Simulation summary

- Sr$_{3}$GaN$_{3}$ in P6$_{3}$/m: HSE06 lattice thermal conductivity along a at 300 K by the Boltzmann equation in HSE06 4.10 W/(m K), lattice thermal conductivity along b at 300 K by the Boltzmann equation in HSE06 4.10 W/(m K), lattice thermal conductivity along c at 300 K by the Boltzmann equation in HSE06 6.33 W/(m K), free path beyond which half of the heat is carried at 300 K by the Boltzmann equation in HSE06 43.4 nm, mean lattice thermal conductivity with one isotope of each element at 300 K by the Boltzmann equation in HSE06 4.86 W/(m K), share of the heat-carrying phonons' scattering that is by four-phonon collisions at 300 K by the Boltzmann equation in HSE06 5.5 %
- rhombohedral LaAlO$_{3}$ in R$\bar{3}$c: HSE06 lattice thermal conductivity along a at 300 K by the Boltzmann equation in HSE06 8.38 W/(m K), lattice thermal conductivity along b at 300 K by the Boltzmann equation in HSE06 8.38 W/(m K), lattice thermal conductivity along c at 300 K by the Boltzmann equation in HSE06 10.80 W/(m K), free path beyond which half of the heat is carried at 300 K by the Boltzmann equation in HSE06 3.9 nm, mean lattice thermal conductivity with one isotope of each element at 300 K by the Boltzmann equation in HSE06 9.19 W/(m K), share of the heat-carrying phonons' scattering that is by four-phonon collisions at 300 K by the Boltzmann equation in HSE06 9.9 %; vs experiment: thermal conductivity 9 W/(m K) (295 K), thermal conductivity 0.32 W/(cm K) (single crystal, substrate at superconducting YBCO bolometer operating temperature)
- NaCaSiO$_{3}$(OH) in P2$_{1}$: HSE06 lattice thermal conductivity along a at 300 K by the Boltzmann equation in HSE06 2.53 W/(m K), lattice thermal conductivity along b at 300 K by the Boltzmann equation in HSE06 3.81 W/(m K), lattice thermal conductivity along c at 300 K by the Boltzmann equation in HSE06 2.85 W/(m K), free path beyond which half of the heat is carried at 300 K by the Boltzmann equation in HSE06 19.5 nm, mean lattice thermal conductivity with one isotope of each element at 300 K by the Boltzmann equation in HSE06 3.07 W/(m K), share of the heat-carrying phonons' scattering that is by four-phonon collisions at 300 K by the Boltzmann equation in HSE06 19.6 %
- LaYO$_{3}$ in Ibca: HSE06 lattice thermal conductivity along a at 300 K by the Boltzmann equation in HSE06 5.35 W/(m K), lattice thermal conductivity along b at 300 K by the Boltzmann equation in HSE06 5.46 W/(m K), lattice thermal conductivity along c at 300 K by the Boltzmann equation in HSE06 6.04 W/(m K), free path beyond which half of the heat is carried at 300 K by the Boltzmann equation in HSE06 78.4 nm, mean lattice thermal conductivity with one isotope of each element at 300 K by the Boltzmann equation in HSE06 5.62 W/(m K), share of the heat-carrying phonons' scattering that is by four-phonon collisions at 300 K by the Boltzmann equation in HSE06 2.9 %
- LaPr$_{3}$Al$_{4}$O$_{12}$ in R32: HSE06 lattice thermal conductivity along a at 300 K by the Boltzmann equation in HSE06 6.29 W/(m K), lattice thermal conductivity along b at 300 K by the Boltzmann equation in HSE06 6.29 W/(m K), lattice thermal conductivity along c at 300 K by the Boltzmann equation in HSE06 8.82 W/(m K), free path beyond which half of the heat is carried at 300 K by the Boltzmann equation in HSE06 3.6 nm, mean lattice thermal conductivity with one isotope of each element at 300 K by the Boltzmann equation in HSE06 7.14 W/(m K), share of the heat-carrying phonons' scattering that is by four-phonon collisions at 300 K by the Boltzmann equation in HSE06 10.2 %
- KNiGaF6 in P312: HSE06 (remark: without scattering by spins) lattice thermal conductivity along a at 300 K by the Boltzmann equation in HSE06 3.97 W/(m K), lattice thermal conductivity along b at 300 K by the Boltzmann equation in HSE06 3.97 W/(m K), lattice thermal conductivity along c at 300 K by the Boltzmann equation in HSE06 1.08 W/(m K), mean lattice thermal conductivity with one isotope of each element at 300 K by the Boltzmann equation in HSE06 3.02 W/(m K), lattice thermal conductivity in its best direction at 300 K by the Boltzmann equation in HSE06 3.97 W/(m K)
- TlTaTeO$_{6}$ in P312: HSE06 lattice thermal conductivity along a at 300 K by the Boltzmann equation in HSE06 3.55 W/(m K), lattice thermal conductivity along b at 300 K by the Boltzmann equation in HSE06 3.55 W/(m K), lattice thermal conductivity along c at 300 K by the Boltzmann equation in HSE06 0.38 W/(m K), free path beyond which half of the heat is carried at 300 K by the Boltzmann equation in HSE06 11.0 nm, mean lattice thermal conductivity with one isotope of each element at 300 K by the Boltzmann equation in HSE06 2.50 W/(m K), share of the heat-carrying phonons' scattering that is by four-phonon collisions at 300 K by the Boltzmann equation in HSE06 18.1 %
- SrRh$_{2}$O$_{4}$ in Pnma: HSE06 lattice thermal conductivity along a at 300 K by the Boltzmann equation in HSE06 14.84 W/(m K), lattice thermal conductivity along b at 300 K by the Boltzmann equation in HSE06 50.18 W/(m K), lattice thermal conductivity along c at 300 K by the Boltzmann equation in HSE06 14.10 W/(m K), free path beyond which half of the heat is carried at 300 K by the Boltzmann equation in HSE06 58.4 nm, mean lattice thermal conductivity with one isotope of each element at 300 K by the Boltzmann equation in HSE06 26.63 W/(m K), share of the heat-carrying phonons' scattering that is by four-phonon collisions at 300 K by the Boltzmann equation in HSE06 3.7 %
- La$_{3}$AuO in Pnma: HSE06 (remark: without scattering by electrons; metallic, and in good metals electrons carry most of the heat; the lattice part leaves out scattering by electrons, so may be too high) lattice thermal conductivity along a at 300 K by the Boltzmann equation in HSE06 1.63 W/(m K), lattice thermal conductivity along b at 300 K by the Boltzmann equation in HSE06 1.50 W/(m K), lattice thermal conductivity along c at 300 K by the Boltzmann equation in HSE06 1.58 W/(m K), mean lattice thermal conductivity with one isotope of each element at 300 K by the Boltzmann equation in HSE06 1.57 W/(m K), lattice thermal conductivity in its best direction at 300 K by the Boltzmann equation in HSE06 1.63 W/(m K)
- Ca4SiN4 in P21/c: HSE06 lattice thermal conductivity along a at 300 K by the Boltzmann equation in HSE06 3.98 W/(m K), lattice thermal conductivity along b at 300 K by the Boltzmann equation in HSE06 3.05 W/(m K), lattice thermal conductivity along c at 300 K by the Boltzmann equation in HSE06 2.83 W/(m K), free path beyond which half of the heat is carried at 300 K by the Boltzmann equation in HSE06 33.1 nm, mean lattice thermal conductivity with one isotope of each element at 300 K by the Boltzmann equation in HSE06 3.38 W/(m K), share of the heat-carrying phonons' scattering that is by four-phonon collisions at 300 K by the Boltzmann equation in HSE06 7.4 %
- Ca2ScSbO6 in P21/c: HSE06 lattice thermal conductivity along a at 300 K by the Boltzmann equation in HSE06 6.53 W/(m K), lattice thermal conductivity along b at 300 K by the Boltzmann equation in HSE06 6.48 W/(m K), lattice thermal conductivity along c at 300 K by the Boltzmann equation in HSE06 6.87 W/(m K), free path beyond which half of the heat is carried at 300 K by the Boltzmann equation in HSE06 41.1 nm, mean lattice thermal conductivity with one isotope of each element at 300 K by the Boltzmann equation in HSE06 6.72 W/(m K), share of the heat-carrying phonons' scattering that is by four-phonon collisions at 300 K by the Boltzmann equation in HSE06 9.0 %
- Fe$_{2}$AlO$_{2}$(BO$_{3}$) in Pbam: HSE06 (remark: without scattering by spins) lattice thermal conductivity along a at 300 K by the Boltzmann equation in HSE06 4.88 W/(m K), lattice thermal conductivity along b at 300 K by the Boltzmann equation in HSE06 4.97 W/(m K), lattice thermal conductivity along c at 300 K by the Boltzmann equation in HSE06 11.34 W/(m K), mean lattice thermal conductivity with one isotope of each element at 300 K by the Boltzmann equation in HSE06 7.18 W/(m K), lattice thermal conductivity in its best direction at 300 K by the Boltzmann equation in HSE06 11.34 W/(m K)